Computed values

* rhombohedral Ge5SSe2Te2 (space group R3m): SevenNet-0 (machine-learned potential) frequency of the lowest Γ-point optical mode (negative values denote imaginary frequencies) 19.82 cm⁻¹
* alpha-cristobalite SiO2(1 0 1) surface, slab thickness = 8.0 Å: r²SCAN+D4 calculated direct gap Eg,dir 6.206 eV [experiment: bulk SiO2 (P42/mnm): optical gap 8.75 eV (single crystal, 290 K, optical absorption threshold)]
* 2H-AlN(10-10) surface, slab thickness = 5.4 Å: PET-MAD-S 1.6 (machine-learned potential) surface energy γ 2.21 J m⁻²
* trigonal SnPtSe4 (space group P-3m1), Sb_Sn, sublattice concentration 1/4: r2SCAN (remark: doubtful: it includes the strain energy of another functional's geometry) substitution energy E_sub 0.86 eV
* tetragonal CoCuAl2 (space group P4/mmm), neutral Al_Cu, simulation box of 32 atoms: PW91 density of states within about 0.4 eV of the Fermi energy 0.406 states/eV per atom, spin polarisation in the vicinity of the Fermi level -4.04 %, total spin magnetic moment of the cell 2.817 Bohr magnetons, largest single-site spin moment (m_max) 0.390 Bohr magnetons
* Sn3GeTe2Se2 (space group Cm): PET-OMat-S (machine-learned potential) bulk elastic modulus 26 GPa
* tetragonal Li4NF(0 0 1) surface (space group I41/a), slab thickness = 7.4 Å: HSE06 ionization potential 2.96 eV
* α-Bi2Pd (space group C2/m): PBE lattice constant a 12.94 Å, unit-cell edge length b 4.342 Å, unit-cell edge length c 5.735 Å, density 11.09 g cm⁻³, ⟨dNN⟩ 2.885 Å, interaxial angle β in the conventional cell 102.8 ° [experiment: a = 12.74, b = 4.25, c = 5.665 Å (X-ray diffraction, on the paper's own axes), density 11.65 g/cm³ (α, X-ray density)]
* hexagonal TaNbN2(11-20) surface (space group P-6m2), slab thickness = 5.9 Å: PBE work function 3.77 eV
* trigonal MgZn3O4 (space group P3m1): HSE06@PBE calculated energy band gap 3.00 eV [experiment: Mg0.25Zn0.75O (alloy, wurtzite, P63mc): band gap 3.8 eV (film, 300 K, optical absorption)]
* Cs2NaBr3 (space group P-3m1), (11-20) surface, 4.7 Å film: HSE06@PBE ionization potential 6.49 eV
* orthorhombic ZrTiNbN3(0 1 0) surface (space group Imm2), slab thickness = 6.6 Å: PBEsol density of states within about 0.2 eV of the Fermi energy 0.357 states/eV per atom
* α-quartz GeO2: PBEsol calculated maximum gap around the Fermi energy 3.359 eV, calculated HOMO-LUMO gap 3.359 eV [experiment: band gap 6.6 eV (hexagonal, quartz type)]
* SnGeS2 (space group P21/m), sheet, 1 layer: r2SCAN ionization potential 4.93 eV
* CsCl-type CsAu (space group Pm-3m), (110) surface, 15.5 Å film: HSE06@PBE calculated energy band gap 1.54 eV [experiment: bulk CsAu (Pm-3m): optical gap 2.6 eV (optical absorption)]
* monoclinic Sn2S3Se (space group Cm), 2D sheet, 1-layer slab: LDA calculated energy band gap 1.01 eV
* hexagonal CrVSe2Te2 (space group P-6m2), neutral Te_Cr, simulation box of 24 atoms: rev-vdW-DF2 density of states within about 0.4 eV of the Fermi energy 0.726 states/eV per atom, spin polarisation in the vicinity of the Fermi level -1.70 %, total spin magnetic moment of the cell 6.92 Bohr magnetons, largest single-site spin moment (m_max) 1.204 Bohr magnetons
* Cs2AgBiCl6 double perovskite (space group Fm-3m), Ti substituting for Bi, 1 in 4: HSEsol total spin magnetic moment of the cell 1 Bohr magnetons, largest single-site spin moment (m_max) 0.900 Bohr magnetons
* tetragonal HfZrO4 (space group P-4m2), neutral V_Hf, simulation box of 24 atoms: PBEsol mean radial displacement of the defect's first coordination shell (positive outward) 0.063 Å, maximum host-atom displacement 0.260 Å
* orthorhombic ZnSiN2, Ga_Si, 25% Ga doping: PBEsol+U (remark: doubtful: the moment doesn't fit the electron count, so bands are partly filled on this k-mesh) total spin magnetic moment of the cell 0.807 Bohr magnetons, largest single-site spin moment (m_max) 0.118 Bohr magnetons
* rhombohedral Bi2S3 (space group R-3m), 2D sheet, 3L: LDA ionization potential 6.29 eV
* trigonal Sn2W2S4TeSe3 (space group P3m1): rVV10 density 6.614 g cm⁻³, ⟨dNN⟩ 2.614 Å, lattice constant a 3.535 Å, unit-cell edge length c 25.47 Å, Se–neighbour distance averaged over the 3 closest atoms 2.713 Å, Te–neighbour distance averaged over the 3 closest atoms 2.781 Å
* orthorhombic CsCNO (space group Pnma): HSE06@PBE calculated direct gap Eg,dir 5.885 eV
* Ni2MnIn (space group Fm-3m), (110) surface, 8.6 Å film: PBE magnetization M 1.12 Bohr magnetons per atom
* hexagonal TiRh(11-20) surface (space group P-6m2), slab thickness = 8.6 Å: WC (remark: doubtful: it includes the strain energy of another functional's geometry) surface energy γ 1.93 J m⁻²
* tetragonal YInN2(1 1 0) surface (space group P4/mmm), slab thickness = 9.5 Å: PBE (remark: doubtful: the k-mesh, or the interpolation on it, may be too coarse) density of states at the Fermi level 0.046 states/eV per atom
* rhombohedral Si3C2 (space group R3m), B_C (site 4 of 4), 25% B doping: PBE+D3(BJ) density of states within about 0.4 eV of the Fermi energy 0.215 states/eV per atom
* alpha-PbO (space group P4/nmm), sheet, 2 layers: RPBE ionization potential 4.15 eV
* alpha-SnO, Al_Sn, sublattice concentration 1/16: PBE+D3(BJ) density of states within about 0.4 eV of the Fermi energy 0.088 states/eV per atom
* LiLaTi2O6 (space group Pmm2), Nb substituting for Ti, 1 in 8: r2SCAN (remark: doubtful: the moment doesn't fit the electron count, so bands are partly filled on this k-mesh) total spin magnetic moment of the cell 0.555 Bohr magnetons, largest single-site spin moment (m_max) 0.062 Bohr magnetons
* orthorhombic Fe3Co (space group Cmmm): PBEsol (remark: doubtful) density of states within about 0.2 eV of the Fermi energy 0.891 states/eV per atom
* GaB4P5 (space group Cm), zinc-on-boron substitution (site 2 of 4), substituted fraction x = 1/12: PBEsol lattice constant a 11.14 Å, unit-cell edge length b 3.303 Å, unit-cell edge length c 8.301 Å, avg. dopant–NN distance (4 neighbors) 2.220 Å, volumetric strain based on volume per atom 3.255 %